Crystal  Space group  Case  Functional  Remark  Result  measured
Ge<sub>2</sub>N<sub>8</sub>Si<sub>3</sub>Zr  Imm2, No. 44  neutral point defect Vac<sub>Ge</sub>, 28-atom supercell  optPBE-vdW  doubtful: the moment doesn't fit the electron count, so bands are partly filled on this k-mesh  calculated max. energy gap near E<sub>F</sub> 1.541 eV; calculated energy gap between occupied and unoccupied states 0.000 eV  -
Sr2CaPbTe4  P2/m  -  HSE06  -  calculated max. energy gap near E<sub>F</sub> 2.771 eV; calculated energy gap between occupied and unoccupied states 2.771 eV  -
cobalt sulfate (CoSO<sub>4</sub>)  Pnma, No. 62  -  HSE06  not the ground state  calculated max. energy gap near E<sub>F</sub> 4.807 eV; calculated energy gap between occupied and unoccupied states 4.807 eV; largest local magnetic moment (spin contribution) 2.699 μB  ordered moment = 3.84 μB (β, for Co, 4.2 K, neutron diffraction)
Sc7AlN8  R-3m  -  HSE06  -  calculated max. energy gap near E<sub>F</sub> 1.024 eV; calculated energy gap between occupied and unoccupied states 1.024 eV  -
Cl<sub>6</sub>IrLiNa<sub>2</sub>  R3, No. 146  neutral point defect Vac<sub>Ir</sub>, 40-atom supercell  HSE12s  -  calculated max. energy gap near E<sub>F</sub> 2.307 eV; net magnetic moment of the simulation cell (spin only) 3 μB; largest local magnetic moment (spin contribution) 0.646 μB  -
B<sub>2</sub>Ba<sub>2</sub>CaS<sub>6</sub>  C2/m, No. 12  point defect Se<sub>S</sub> (site 1 of 2), substitution level 1/18  r²SCAN  -  calculated max. energy gap near E<sub>F</sub> 2.515 eV; calculated energy gap between occupied and unoccupied states 2.515 eV  -
lithium niobite (LiNbO<sub>2</sub>)  P6<sub>3</sub>/mmc, No. 194  -  GW (G0W0@HSE06)  doubtful  calculated max. energy gap near E<sub>F</sub> 2.656 eV  -
2H-molybdenum ditelluride  -  point defect Sc<sub>Mo</sub>, substitution level 1/8  TPSSh  doubtful  calculated max. energy gap near E<sub>F</sub> 0.477 eV; calculated energy gap between occupied and unoccupied states 0.000 eV  undoped MoTe2 (2H, P63/mmc): band gap = 1.0 eV
Rb3KCu2P2  Pm  Ba substituting for K, 1 in 6  PBEsol  -  calculated max. energy gap near E<sub>F</sub> 0.935 eV; calculated energy gap between occupied and unoccupied states 0.000 eV  -
AsF<sub>5</sub>ORb<sub>2</sub>  I4mm, No. 107  -  vdW-DF2  -  calculated max. energy gap near E<sub>F</sub> 3.233 eV; calculated energy gap between occupied and unoccupied states 3.233 eV  -
In2GaAs3  P21  -  HISS  -  calculated max. energy gap near E<sub>F</sub> 0.879 eV; calculated energy gap between occupied and unoccupied states 0.879 eV  -
H<sub>6</sub>NiSr  R-3m, No. 166  -  TPSS  -  calculated max. energy gap near E<sub>F</sub> 2.260 eV; calculated energy gap between occupied and unoccupied states 2.260 eV  -
chalcopyrite magnesium germanium phosphide  -  point defect Mo<sub>Ge</sub>, substitution level 1/10  r²SCAN  -  calculated max. energy gap near E<sub>F</sub> 0.680 eV; calculated energy gap between occupied and unoccupied states 0.379 eV  undoped MgGeP2 (sphalerite, F-43m): band gap = 2.0 eV
Al<sub>3</sub>GaN<sub>6</sub>Sc<sub>2</sub>  P4mm, No. 99  point defect Y<sub>Sc</sub> (site 1 of 2), substitution level 1/8  LDA  -  calculated max. energy gap near E<sub>F</sub> 0.598 eV; calculated energy gap between occupied and unoccupied states 0.598 eV  -
Ag<sub>2</sub>AsO<sub>6</sub>V  P-1, No. 2  -  HSE06  -  calculated max. energy gap near E<sub>F</sub> 2.906 eV; calculated energy gap between occupied and unoccupied states 2.906 eV  -
Ba<sub>2</sub>O<sub>8</sub>Zr<sub>3</sub>  C2/m, No. 12  point defect Lu<sub>Zr</sub> (site 1 of 2), substitution level 1/6  AM05  -  calculated max. energy gap near E<sub>F</sub> 3.774 eV; calculated energy gap between occupied and unoccupied states 0.000 eV  -
Cd<sub>3</sub>S<sub>2</sub>Te  Cm, No. 8  -  HSE06  -  calculated max. energy gap near E<sub>F</sub> 1.402 eV; calculated energy gap between occupied and unoccupied states 1.402 eV  -
Ag3TaSSe3  R3m  neutral Ag interstitial, 32-atom cell  LDA  -  calculated max. energy gap near E<sub>F</sub> 0.947 eV; calculated energy gap between occupied and unoccupied states 0.000 eV  -
Mg2ZnO3  I4/mmm  H substituting for O (next to 2 Mg and 4 Zn), 1 in 15  AM05  -  calculated max. energy gap near E<sub>F</sub> 3.308 eV; calculated energy gap between occupied and unoccupied states 0.000 eV  -
Al<sub>4</sub>As<sub>5</sub>In<sub>4</sub>P<sub>3</sub>  Cm, No. 8  -  HSE06  -  calculated max. energy gap near E<sub>F</sub> 1.691 eV; calculated energy gap between occupied and unoccupied states 1.691 eV  -
YScAlInN4  Cm  -  PBEsol  -  calculated max. energy gap near E<sub>F</sub> 1.233 eV; calculated energy gap between occupied and unoccupied states 1.233 eV  -
Br<sub>16</sub>Ca<sub>3</sub>Ge<sub>3</sub>Na<sub>6</sub>Se<sub>2</sub>  P1, No. 1  closely spaced dopants  PBEsol  -  calculated max. energy gap near E<sub>F</sub> 1.799 eV; calculated energy gap between occupied and unoccupied states 1.799 eV  -
CaCuLaSSe<sub>2</sub>  Cmcm, No. 63  -  HSE06  -  calculated max. energy gap near E<sub>F</sub> 1.860 eV; calculated energy gap between occupied and unoccupied states 1.860 eV  -
O<sub>7</sub>SbY<sub>3</sub>  Cmcm, No. 63  point defect Sc<sub>Y</sub> (8-fold site), substitution level 1/12  MS-PBEl  -  calculated max. energy gap near E<sub>F</sub> 3.695 eV; calculated energy gap between occupied and unoccupied states 3.695 eV  -
Li<sub>2</sub>O<sub>6</sub>TeTi  R3, No. 146  point defect Na<sub>Li</sub> (3-fold site), substitution level 1/8  r2SCAN+SOC  -  calculated max. energy gap near E<sub>F</sub> 2.869 eV; calculated energy gap between occupied and unoccupied states 2.869 eV  undoped Li2O6TeTi (Pnn2): band gap = 3.67 eV
GeIn<sub>2</sub>NiO<sub>6</sub>  R3, No. 146  neutral point defect Ge<sub>Ni</sub>, 40-atom supercell  HSE06  -  calculated max. energy gap near E<sub>F</sub> 1.841 eV; calculated energy gap between occupied and unoccupied states 1.841 eV; net magnetic moment of the simulation cell (spin only) 6 μB; largest local magnetic moment (spin contribution) 1.744 μB  -
Ba3CaFe2O9  P-3m1  neutral Ca-on-Ba antisite (site 1 of 2), 30-atom cell  DD-PBE0  -  calculated max. energy gap near E<sub>F</sub> 1.467 eV; calculated energy gap between occupied and unoccupied states 1.467 eV; net magnetic moment of the simulation cell (spin only) 0.000 μB; largest local magnetic moment (spin contribution) 2.467 μB  -
I<sub>6</sub>K<sub>2</sub>LaRb  R3, No. 146  neutral point defect Vac<sub>I</sub> (site 2 of 2), 30-atom supercell  HISS  -  calculated max. energy gap near E<sub>F</sub> 3.760 eV; calculated energy gap between occupied and unoccupied states 0.975 eV; net magnetic moment of the simulation cell (spin only) 1 μB; largest local magnetic moment (spin contribution) 0.258 μB  -
Al2BP3  Cm  Sn substituting for Al (site 1 of 4), 1 in 24  HSE06  -  calculated max. energy gap near E<sub>F</sub> 1.612 eV; calculated energy gap between occupied and unoccupied states 0.000 eV  -
Hg<sub>2</sub>S<sub>4</sub>Si  I-4, No. 82  point defect Al<sub>Hg</sub> (site 2 of 2), substitution level 1/10  r²SCAN  -  calculated max. energy gap near E<sub>F</sub> 1.614 eV; calculated energy gap between occupied and unoccupied states 0.000 eV  -
GeSi<sub>6</sub>Sn  Amm2, No. 38  -  mBEEF  -  calculated max. energy gap near E<sub>F</sub> 0.476 eV; calculated energy gap between occupied and unoccupied states 0.476 eV  -
Ga<sub>6</sub>InP<sub>7</sub>  Imm2, No. 44  -  SCAN+rVV10  -  calculated max. energy gap near E<sub>F</sub> 1.687 eV; calculated energy gap between occupied and unoccupied states 1.687 eV  -